First-principles data

formula & symmetry & case & theory & remark & result & experiment \\
\hline
Rb2CuBi & Cmcm & - & r2SCAN meta-GGA & - & calculated band-gap energy 1.0 eV & - \\
TaCuGeSi & P4/nmm & - & r2SCAN meta-GGA & - & V/N 14 Å³ per atom & - \\
MoPt2 & Immm & -1.5% strain along [100], no Poisson relaxation & DFT (PBEsol) & - & average DOS within approximately ±0.2 eV of the Fermi level 0.598 states/eV per atom; Fermi velocity averaged over the Fermi surface 5.447 10⁵ m/s; E(ε) − E(0) 5.631 meV/atom; applied uniaxial stress (σ > 0 for tension) -8.445 GPa & - \\
Sr6Ir3Zn2Cd & Cm & - & r2SCAN meta-GGA & - & V/N 34 Å³ per atom & - \\
ScZnAlO4 & R3m & uniaxial [0001] strain of +1.2% & rigid-ion Morse (force field) & - & E(ε) − E(0) 0.886 meV/atom; applied uniaxial stress (σ > 0 for tension) 2.266 GPa & - \\
Ba2GeO4 & I4/mmm & - & rigid-ion Morse (force field) & - & min. optical phonon freq. at Γ (imag. as negative) 101.9 cm⁻¹ & - \\
Sc3NiGa2Al3 & P-62m & - & N12 & - & average DOS within approximately ±0.2 eV of the Fermi level 0.311 states/eV per atom & - \\
polar orthorhombic HfO2 & Pca2_1 & uniaxial [100] strain of +1% & HSE06 hybrid DFT & - & calculated minimum direct band gap 6.310 eV & unstrained HfO2 (phase not stated): smallest direct gap = 5.9 eV \\
CaLaPd2As2 & P-3m1 & +2.4% uniaxial strain along [11-20] & r2SCAN meta-GGA & - & average DOS within approximately ±0.2 eV of the Fermi level 0.271 states/eV per atom; applied uniaxial stress (σ > 0 for tension) 2.416 GPa & - \\
Ga6BAs7 & R3m & in the Al6BAs7 lattice & DFT (PBEsol) & without LO-TO splitting & ω_max(Γ) 606 cm⁻¹ & - \\
BiSbSTeSe & Cm & -1% biaxial strain in the (100) plane & PET-OMat-S+D3(BJ) (machine-learned potential) & - & min. optical phonon freq. at Γ (imag. as negative) 40.52 cm⁻¹ & - \\
VW2NbSi8 & P4/mmm & - & BEEF-vdW & - & V/N 14 Å³ per atom & - \\
In2Si2O7 & C2/m & +1% uniaxial strain along [001] & HSE06 hybrid DFT & - & calculated minimum direct band gap 4.807 eV; E(ε) − E(0) 0.596 meV/atom; applied uniaxial stress (σ > 0 for tension) 1.602 GPa & - \\
In4SbPBi2 & I-4 & +3% biaxial strain in the (001) plane & vdW-DF3-opt2 & - & min. optical phonon freq. at Γ (imag. as negative) 29.48 cm⁻¹ & - \\
CaSnTe2 & R-3m & - & DFT (PBEsol) & without LO-TO splitting & ω_max(Γ) 183 cm⁻¹ & - \\
B4 ZnO & - & uniaxial [1-100] strain of -0.5% & HISS & - & V/N 12 Å³ per atom & unstrained ZnO (P63mc): volume = 11.90 Å³/atom (293 K, diffraction) \\
HgGa4P4Se & R3m & +1.5% equibiaxial strain in (0001), other strain components zero & HSE06 hybrid DFT & without LO-TO splitting & ω_max(Γ) 373 cm⁻¹ & - \\
CaLaZn3In & P3m1 & - & vdW-DF2 & - & average DOS within approximately ±0.2 eV of the Fermi level 0.911 states/eV per atom & - \\
zinc-blende CdS & F-43m & - & r²SCAN+D4 & - & static relative permittivity 9 & CdS (P63mc): static permittivity = 9.02 (300 K, for shear acoustic mode) \\
HgZnSeTe & P3m1 & - & DFT (PBEsol) & - & V/N 28 Å³ per atom & - \\
PtSn & Pnma & - & revTPSS & - & average DOS within approximately ±0.4 eV of the Fermi level 0.272 states/eV per atom & - \\
Ca4Mg & I4/m & - & DFT-LDA & - & formation energy per atom 0.0 eV atom⁻¹ & - \\
TiAl3-type TaPd3 & - & uniaxial [100] strain of +1.2% & r2SCAN meta-GGA & - & length of lattice vector c 7.984 Å; ρ 13.64 g cm⁻³; nearest-neighbor distance averaged over all atoms 2.762 Å; smallest first-neighbour distance of tantalum 2.762 Å; longest Ta–X distance (X = first-shell neighbor) 2.810 Å; average lateral strain -0.455 % & unstrained TaPd3 (D022, I4/mmm): a = 3.88, c = 7.978 Å \\
γ′-GaSe & - & pressure: 2 GPa & HSE06+D3 & - & unit-cell parameter a 3.728 Å; length of lattice vector c 23.42 Å; ρ 5.255 g cm⁻³; nearest-neighbor distance averaged over all atoms 2.432 Å; smallest first-neighbour distance of gallium 2.423 Å; longest Ga–X distance (X = first-shell neighbor) 2.442 Å & GaSe (hexagonal, P63/mmc) at ambient pressure: density = 5.03 g/cm³ \\